DFT results

An Al dopant on a Hg site in tetragonal HgCs₂F₅ (space group No. 123) (1 out of 4) was studied in hybrid DFT (HSE06) (remark: doubtful: the cells may differ in a second way, such as a distortion that only some of them made, so their differences needn't come from the stated change), where its density of states within about 0.4 eV of the Fermi level equals 0.253 states/eV per atom.
Within r2SCAN+SOC, a W dopant on a Zr site in tetragonal ZrSc₂Mg (space group No. 123) (1 out of 8) (remark: doubtful: it includes the strain energy of another functional's geometry) is found to have a substitution energy of 1.14 eV.
The neutral C interstitial in tetragonal CoRu₃Sc₄ (space group No. 139) (32-atom cell, μ_i = μ_i(pure element)) was studied in hybrid DFT (HSE06) (remark: doubtful: it includes the strain energy of another functional's geometry), where its formation energy equals 0.31 eV.
tetragonal LaMgSi₂ (space group No. 141) was studied in MACE-MPA-0 (machine-learned potential), where its formation energy equals -0.59 eV/atom.
Within r2SCAN+rVV10, a neutral Nb antisite on the Co site (site 2 of 2) in tetragonal Co₈Nb₂TaTi (space group No. 115) (24-atom cell, μ_i = μ_i(pure element)) (remark: doubtful: it includes the strain energy of another functional's geometry) is found to have a formation energy of 0.62 eV.
Within rVV10+U, a sheet of ilmenite-type SnTiO3 (space group R-3) (2 layers) is found to have an electron affinity of 3.19 eV.
triclinic InAl₉Ga₂P₆Sb₆ (space group No. 1) (dopant pair: middle) was studied in CHGNet 0.3.0 (machine-learned potential), where its interaction energy of the pair (negative for attraction) equals 0.008 eV.
Within DFT (PBEsol), a neutral Ca antisite on the Sb site (3-fold site) in monoclinic CaSb₃ (space group No. 12) (32-atom host supercell, Sb-rich regime) is found to have a formation energy of 0.85 eV.
A (1 0 1) slab of tetragonal AgTi₂ (space group No. 139) (11.3-Å-thick slab) was studied in hybrid DFT (HSE06) (remark: doubtful: it includes the strain energy of another functional's geometry), where its surface energy equals 2.06 J/m2.
rhombohedral Nb₂Ta₃Hf₂C₇ (space group No. 166) was studied in SevenNet-0 (machine-learned potential), where its bulk modulus equals 289 GPa.
The (100) surface of Ti5WZn2 (space group I4/mmm) (9.0 Å film) was studied in DFT (PBEsol), where its surface energy equals 2.11 J/m2.
A 2D sheet of trigonal MnSeF (space group No. 156) (N = 4 layers) was studied in r2SCAN+rVV10, where its density of states within about 0.2 eV of the Fermi level equals 0.318 states/eV per atom, its spin polarisation near the Fermi level equals 99.99 % and its largest spin moment on one atom equals 4.009 μB.
Within HSE06+D3(BJ), orthorhombic AtBr₂Cl (space group No. 36) is found to have a volume of 33.0 Å³/atom.
A neutral Zr vacancy (site 3 of 3) in Hf2Zr5C7 (space group R-3m) (42-atom cell) was studied in hybrid DFT (HSE06), where its density of states within about 0.4 eV of the Fermi level equals 0.221 states/eV per atom.
Within PET-OMat-S (machine-learned potential), rhombohedral Al₆AuDy₂Si₄ (space group No. 166) (remark: not the ground state) is found to have a volume of 19.7 Å³/atom. In the lab, it shows a volume of 19.61 Å³/atom (293 K, diffraction).
Within HSEsol, alpha-CaF₂ is found to have a calculated smallest direct gap of 9.475 eV. As measured, it has a smallest direct gap of 12.1 eV (far-UV reflectance).
A (1 0 0) slab of orthorhombic Zn₂HgS₂Te (space group No. 44) (8.0-Å-thick slab) was studied in HISS+SOC (remark: doubtful: this k-mesh is coarse for a metal), where its electron affinity equals 3.56 eV.
Within TM, the (100) surface of Cs3TaO4 (space group I-42m) (15.3 Å film) (remark: doubtful: it includes the strain energy of another functional's geometry) is found to have a surface energy of 0.29 J/m2.
Within DFT-LDA, a neutral Br vacancy in Cs2RuCl5Br (space group I4mm) (36-atom cell) is found to have a density of states within about 0.4 eV of the Fermi level of 0.537 states/eV per atom, a spin polarisation near the Fermi level of -70.95 %, a net spin moment of the cell of 6.968 μB and a largest spin moment on one atom of 1.270 μB.
Within r2SCAN+D4, a 2D sheet of monoclinic AlPS₄ (space group No. 12) (N = 2 layers) is found to have a hole mass (harmonic mean over directions) of 1.073 m_e.
cubic AlCoMnTa (space group No. 216) was studied in r2SCAN+rVV10, where its volume equals 12.7 Å³/atom.
A neutral vacant La site (site 1 of 5) in tetragonal SnInLa₁₄ (space group No. 123) (32-atom host supercell) was studied in DFT (r2SCAN), where its mean outward shift of the defect site's first shell of neighbours equals -0.012 Å and its largest shift of a host atom equals 0.194 Å.
A (1 0 1) slab of tetragonal AuCo₂Zr₂ (space group No. 127) (10.3-Å-thick slab) was studied in DFT (PBEsol), where its surface energy equals 2.04 J/m2.
Within DFT (PBEsol), triclinic Ca₁₀H₁₀BrCl₁₉ (space group No. 1) is found to have a lattice constant a of 10.77 Å, a lattice constant b of 10.91 Å and a lattice constant c of 10.94 Å.